DFT results

HSE gives ZrGa2 (P6/mmm) (remark: without LO-TO splitting) a highest Γ-point phonon frequency of 301 cm^-1. GGA-PBEsol gives InCuSnS3 (P21/m) (remark: without LO-TO splitting) a highest Γ-point phonon frequency of 278 cm^-1. r²SCAN gives BiGaO3 (Pcca) (remark: without LO-TO splitting) a highest Γ-point phonon frequency of 739 cm^-1. GGA-PBEsol gives KNa2TlBrCl3 (Pm) (remark: without LO-TO splitting) a highest Γ-point phonon frequency of 171 cm^-1. r²SCAN gives HfOsCoGa (F-43m) (on the lattice of HfFeCoGa) (remark: without LO-TO splitting) a highest Γ-point phonon frequency of 256 cm^-1. GGA-PBEsol predicts that RbK2NaBr4 (P2/m) (remark: without LO-TO splitting) has a highest Γ-point phonon frequency of 146 cm^-1. GGA-PBEsol predicts that CuMoF6 (R-3) (remark: without LO-TO splitting) has a highest Γ-point phonon frequency of 573 cm^-1. HSE predicts that Cs2TlInCl4 (P2/m) (on the lattice of Cs2TlInBr4) (remark: without LO-TO splitting) has a highest Γ-point phonon frequency of 118 cm^-1. HSE gives BaPt3 (R-3m) (-1.5% uniaxial strain along [11-20]) (remark: without LO-TO splitting) a highest Γ-point phonon frequency of 173 cm^-1. HSE gives Hf2VMoGa2 (P-4m2) (remark: without LO-TO splitting) a highest Γ-point phonon frequency of 278 cm^-1. rVV10 predicts that PdSe2Br2Cl4 (P-1) (at 2 GPa) (remark: without LO-TO splitting) has a highest Γ-point phonon frequency of 360 cm^-1. GFN1-xTB (tight binding) gives 3R-MoS2 (R3m) (remark: doubtful: it relaxed to a cell whose proportions differ from the given one's by over 8%; without LO-TO splitting) a highest Γ-point phonon frequency of 403 cm^-1. When MoS2 (P63/mmc) is measured, the highest zone-centre phonon is 470 cm⁻¹ (300 K, infrared reflectivity).